Q: What does DFT-LDA give for trigonal Te (space group P3121)?
A: The lattice constant a is 4.278 Å and the c lattice constant is 5.927 Å.
In experiments on it, a = 4.457, c = 5.927 Å (trigonal (A8)).

Task: estimate the GGA-PBE result for t-lanthanum niobate.
Answer: lattice constant a 5.435 Å and c lattice constant 11.75 Å

Task: estimate the PBE+D3(BJ) result for Sn2GeSe6 (space group R-3).
Answer: lattice constant a 6.515 Å, c lattice constant 17.85 Å, crystallographic density Dx 5.949 g/cc, average distance from each atom to its closest neighbor 2.619 Å and average layer spacing d_avg 5.951 Å

Task: estimate the GGA-PBEsol result for ordered In₀.₂₅Ga₀.₇₅P (space group Cm, No. 8).
Answer: lattice constant a 13.00 Å, unit cell dimension b 3.915 Å, c lattice constant 6.800 Å, crystallographic density Dx 4.363 g/cc, average distance from each atom to its closest neighbor 2.369 Å and interaxial angle β in the conventional cell 99.92 deg

Task: estimate the GGA-PBE result for lithium thiogallate (space group I4̄2d, No. 122).
Answer: lattice constant a 5.638 Å and c lattice constant 10.45 Å

Task: estimate the PBE+D3(BJ) result for Cd substituting for In (next to 1 In and 3 Se) in In2SeS (space group P63mc) (1 in 16).
Answer: lattice constant a 3.968 Å, c lattice constant 16.17 Å, ⟨dNN⟩ (dopant site, 4-fold coordination) 2.658 Å and lattice volume change on a per-atom basis -0.392 %

Task: estimate the r²SCAN+rVV10 result for As at the Se position (site 1 of 3) in Sn₂Ge₂SSe₃ (space group Pm, No. 6) (16.7% As).
Answer: lattice constant a 4.398 Å, unit cell dimension b 3.905 Å, c lattice constant 11.39 Å, ⟨dNN⟩ (dopant site, 3-fold coordination) 2.801 Å and lattice volume change on a per-atom basis -1.970 %

Task: estimate the GGA-PBEsol result for Zr at the Sc position (site 1 of 2) in Sc₂InAlO₆ (space group R3, No. 146) (1 in 8).
Answer: lattice constant a 5.288 Å, c lattice constant 13.76 Å, ⟨dNN⟩ (dopant site, 6-fold coordination) 2.091 Å and lattice volume change on a per-atom basis 1.137 %

Task: estimate the PBE+D3(BJ) result for BiSb₃Se₃Te₃ (space group Cm, No. 8).
Answer: lattice constant a 7.236 Å, unit cell dimension b 4.177 Å and c lattice constant 19.46 Å

Task: estimate the GGA-PBEsol result for Sn at the Sb position in CsMnSb (space group P4/nmm, No. 129) (1 in 8).
Answer: lattice constant a 4.543 Å, c lattice constant 9.239 Å, ⟨dNN⟩ (dopant site, 4-fold coordination) 2.720 Å and lattice volume change on a per-atom basis 0.056 %

Task: estimate the GGA-PBE result for SRO (space group Cmcm, No. 63).
Answer: lattice constant a 3.245 Å, unit cell dimension b 10.17 Å, c lattice constant 7.480 Å, crystallographic density Dx 6.370 g/cc, average distance from each atom to its closest neighbor 2.114 Å and mean nearest-neighbour (NN) distance of ruthenium for a coordination number of 6 2.024 Å
Experiment gives SrRuO3 (orthorhombic perovskite, Pnma) a density of 6518 kg/m³.

Task: estimate the GGA-PBE result for InGaZnO4 (space group R3m).
Answer: lattice constant a 3.356 Å and c lattice constant 26.11 Å

Task: estimate the GGA-PBEsol result for Ge at the Al position (site 1 of 4) in InAl₂N₃ (space group P3m1, No. 156) (1 in 12).
Answer: lattice constant a 3.239 Å, c lattice constant 15.97 Å, ⟨dNN⟩ (dopant site, 4-fold coordination) 1.912 Å and lattice volume change on a per-atom basis 0.231 %

Q: What does r2SCAN meta-GGA give for ordered CdSe₀.₅Te₀.₅ (space group R3m, No. 160)?
A: The lattice constant a is 4.490 Å and the c lattice constant is 21.99 Å.

Task: estimate the GGA-PBEsol result for ordered Hg₀.₈Zn₀.₂Te (space group Cm, No. 8).
Answer: lattice constant a 7.878 Å, unit cell dimension b 4.548 Å and c lattice constant 18.75 Å

Task: estimate the DFT-LDA result for N substituting for O in rutile SnO2 (space group P42/mnm) (under +3% of biaxial strain in the (001) plane, 6.25% N).
Answer: lattice constant a 4.872 Å, c lattice constant 3.146 Å, ⟨dNN⟩ (dopant site, 3-fold coordination) 2.108 Å and lattice volume change on a per-atom basis 0.482 %

Q: What does GGA-PBEsol give for a sheet of TaSSe?
A: The lattice constant a is 3.387 Å, the unit cell dimension b is 5.859 Å and the thickness excluding van der Waals radii is 3.349 Å.

Task: estimate the GGA-PBE result for Ga at the Al position in Sc₂Al (space group P6₃/mmc, No. 194) (1 in 12).
Answer: lattice constant a 4.894 Å, c lattice constant 6.157 Å, ⟨dNN⟩ (dopant site, 11-fold coordination) 3.088 Å and lattice volume change on a per-atom basis -0.275 %

Task: estimate the GGA-PBE result for In₂GaPAs₂ (space group P3m1, No. 156).
Answer: lattice constant a 4.219 Å, c lattice constant 10.35 Å, crystallographic density Dx 4.996 g/cc, average distance from each atom to its closest neighbor 2.529 Å and shortest nearest-neighbor distance 2.390 Å

Q: What does GGA-PBE give for bismuth sulfoiodide (space group Pnma, No. 62)?
A: The lattice constant a is 8.837 Å, the unit cell dimension b is 4.196 Å, the c lattice constant is 11.35 Å, the crystallographic density Dx is 5.805 g/cc, the average distance from each atom to its closest neighbor is 2.814 Å and the shortest nearest-neighbor distance is 2.608 Å.
In experiments on it, a = 8.46, b = 4.14, c = 10.15 Å (diffraction, on the paper's own axes) and the density is 6.6 g/cm³ (paraelectric phase I).

Task: estimate the GGA-PBEsol result for Mn₃Sn (space group P6₃/mmc, No. 194).
Answer: lattice constant a 5.366 Å, c lattice constant 4.248 Å, crystallographic density Dx 8.887 g/cc, average distance from each atom to its closest neighbor 2.494 Å and shortest nearest-neighbor distance 2.429 Å

Task: estimate the GGA-PBEsol result for SnGe₂Si₃N₈ (space group Pm, No. 6).
Answer: lattice constant a 7.790 Å, unit cell dimension b 3.045 Å, c lattice constant 7.923 Å and interaxial angle β in the conventional cell 117.8 deg

Q: What does GGA-PBE give for Fe at the Ni position in Co₃NiSi₈ (space group I4/mmm, No. 139) (1 in 4)?
A: The lattice constant a is 5.370 Å, the c lattice constant is 10.73 Å, the ⟨dNN⟩ (dopant site, 8-fold coordination) is 2.315 Å and the lattice volume change on a per-atom basis is -0.069 %.

Task: estimate the GGA-PBE result for N substituting for O (3-fold site) in Mg2C2O3Se3 (space group C2) (1 in 9).
Answer: lattice constant a 8.131 Å, unit cell dimension b 8.599 Å, c lattice constant 5.923 Å, mean nearest-neighbor distance dNN of the dopant site 1.253 Å and lattice volume change on a per-atom basis 0.643 %

Q: What does GGA-PBE give for 15R-silicon carbide (space group R3m, No. 160)?
A: The lattice constant a is 6.190 Å and the c lattice constant is 37.97 Å.
In the lab, SiC (R3m) shows a = 3.08, c = 37.7 Å (15-layer polytype).

Task: estimate the GGA-PBE result for P at the N position in anti-NiAs-type niobium nitride (12.5% P).
Answer: lattice constant a 3.049 Å, c lattice constant 5.669 Å, ⟨dNN⟩ (dopant site, 6-fold coordination) 2.357 Å and lattice volume change on a per-atom basis 6.442 %

Q: What does GGA-PBEsol give for P at the Se position in manganese selenide (space group R3̄m, No. 166) (1 in 14)?
A: The lattice constant a is 3.726 Å, the c lattice constant is 9.021 Å, the ⟨dNN⟩ (dopant site, 6-fold coordination) is 2.382 Å and the lattice volume change on a per-atom basis is -2.724 %.

Task: estimate the GGA-PBE result for Zn substituting for Ag in NiAg (space group R-3m) (1 in 16).
Answer: lattice constant a 2.733 Å, c lattice constant 13.15 Å, ⟨dNN⟩ (dopant site, 12-fold coordination) 2.674 Å and lattice volume change on a per-atom basis -0.967 %

Q: What does r²SCAN+D3(BJ) give for Sb substituting for Se (site 1 of 3) in Hf2SSe3 (space group Pm) (1 in 12)?
A: The lattice constant a is 6.124 Å, the unit cell dimension b is 3.715 Å, the c lattice constant is 6.437 Å, the ⟨dNN⟩ (dopant site, 3-fold coordination) is 2.883 Å and the lattice volume change on a per-atom basis is -0.031 %.

Q: What does GGA-PBEsol give for a (010) film of FeSb2 (about 13 Å thick) (remark: doubtful)?
A: The lattice constant a is 3.118 Å, the unit cell dimension b is 5.774 Å, the average distance from each atom to its closest neighbor is 2.495 Å and the thickness excluding van der Waals radii is 11.62 Å.

Q: What does r2SCAN meta-GGA give for Se at the S position in pyrite copper disulfide (12.5% Se)?
A: The lattice constant a is 5.832 Å, the mean nearest-neighbor distance dNN of the dopant site is 2.167 Å and the lattice volume change on a per-atom basis is 2.498 %.

Q: What does GGA-PBEsol give for Si at the In position in Cu₂InScO₄ (space group P2/m, No. 10) (1 in 4)?
A: The lattice constant a is 5.525 Å, the unit cell dimension b is 3.193 Å, the c lattice constant is 6.015 Å, the ⟨dNN⟩ (dopant site, 6-fold coordination) is 1.823 Å and the lattice volume change on a per-atom basis is -3.942 %.